Simulation summary

Task: estimate the r²SCAN result for Ba<sub>3</sub>SrPt<sub>2</sub> in #164.
Answer: volume 44.4 Å³ per atom

Task: estimate the r²SCAN result for PtAlSi in #62.
Answer: volume 15.1 Å³ per atom

Task: estimate the HSE06+D3 result for Sb<sub>2</sub>S<sub>2</sub>BrCl in #31.
Answer: volume 24.6 Å³ per atom

Q: What does r2SCAN+rVV10 give for ThPo in #194?
A: The volume is 33.3 Å³ per atom.

Task: estimate the r2SCAN+rVV10 result for AuI<sub>2</sub>Cl in #113.
Answer: volume 33.0 Å³ per atom

Task: estimate the r2SCAN+rVV10 result for Sr2H3I in P-3m1.
Answer: volume 19.5 Å³ per atom

Q: What does r2SCAN+rVV10 give for K2SnH2S3 in P1?
A: The volume is 23.5 Å³ per atom.

Q: What does r²SCAN give for CaSiP<sub>2</sub> in #122?
A: The volume is 21.6 Å³ per atom.

Q: What does PBEsol give for Y<sub>6</sub>Se<sub>5</sub> in #12?
A: The volume is 24.4 Å³ per atom.

Task: estimate the r²SCAN result for Ti<sub>4</sub>AlGeC<sub>2</sub> in #187.
Answer: volume 13.6 Å³ per atom

Q: What does r2SCAN+rVV10 give for CuPt-ordered InGaP<sub>2</sub> in #160?
A: The volume is 22.8 Å³ per atom.

Task: estimate the r²SCAN result for RbGeBrF<sub>3</sub> in #1.
Answer: volume 21.3 Å³ per atom

Task: estimate the r²SCAN result for Nb<sub>4</sub>CuGe<sub>3</sub> in #140.
Answer: volume 15.9 Å³ per atom

Task: estimate the r²SCAN result for CaVO<sub>2</sub>N in #99.
Answer: volume 12.0 Å³ per atom

Task: estimate the r²SCAN result for LiNiH<sub>2</sub> in #166.
Answer: volume 7.4 Å³ per atom

Q: What does r²SCAN give for Nb<sub>5</sub>B<sub>3</sub>C in #63?
A: The volume is 12.3 Å³ per atom.

Task: estimate the r²SCAN result for MgBeAs in #129.
Answer: volume 17.4 Å³ per atom

Task: estimate the PBE0 result for LiAlH<sub>4</sub> (lithium alanate) in #14.
Answer: volume 8.4 Å³ per atom

Task: estimate the r2SCAN+rVV10 result for Rb<sub>2</sub>CdF<sub>4</sub> in #139.
Answer: volume 18.9 Å³ per atom

Q: What does r²SCAN give for MoMgB4 in Cmmm, no. 65?
A: The volume is 9.7 Å³ per atom.

Task: estimate the PBEsol result for LiBCl4 in I-4.
Answer: volume 23.2 Å³ per atom

Q: What does r²SCAN give for NaSnP in R3m?
A: The volume is 26.0 Å³ per atom.

Task: estimate the rev-vdW-DF2 result for SrPtN in #131.
Answer: volume 18.7 Å³ per atom

Task: estimate the r²SCAN result for NaBa<sub>3</sub>S<sub>3</sub>Cl in #160.
Answer: volume 33.0 Å³ per atom

Task: estimate the r²SCAN result for Ba5Ga in P4/mmm.
Answer: volume 55.1 Å³ per atom

Task: estimate the r²SCAN result for LaAu2Si2 in I4/mmm.
Answer: volume 20.1 Å³ per atom
Experimentally, it has a volume of 19.15 Å³/atom (diffraction).

Q: What does r²SCAN give for HfIr<sub>3</sub>B in #221?
A: The volume is 14.2 Å³ per atom.

Q: What does r²SCAN give for CaGeH in #63?
A: The volume is 17.4 Å³ per atom.

Q: What does r²SCAN give for MgHgO<sub>2</sub> in #166?
A: The volume is 13.3 Å³ per atom.

Task: estimate the HSE06 result for cubic antiperovskite Ca<sub>3</sub>SnO.
Answer: volume 22.5 Å³ per atom
Measurements on Ca3SnO (Pm-3m) find a volume of 22.59 Å³/atom (diffraction).

Task: estimate the r²SCAN result for BaGa2PH2 in Cm.
Answer: volume 19.8 Å³ per atom

Task: estimate the r²SCAN result for K<sub>2</sub>Li<sub>2</sub>ZrTe<sub>4</sub> in #12.
Answer: volume 30.4 Å³ per atom